First-principles data

Calculations on orthorhombic iridium monosilicide with r2SCAN+rVV10, corrected for spin-orbit coupling yield a calculated E_gap of 0.00 eV.
Calculations on Ga3CuK2Se6 [C2/c, no. 15] with revPBE+D3 yield a calculated E_gap of 1.38 eV.
When CsF (Fm-3m) is measured, the band gap is 9.9 eV. With hybrid DFT (HSE06), we obtain for rock-salt CsF [Fm-3m] a calculated E_gap of 7.16 eV.
In the lab, VCu2RbS4 (Ama2) shows a band gap of 1.45 eV (optical measurement). Calculations on VCu2RbS4 [Ama2, no. 40] (r2SCAN-optimized structure) with B3LYP yield a calculated E_gap of 2.51 eV.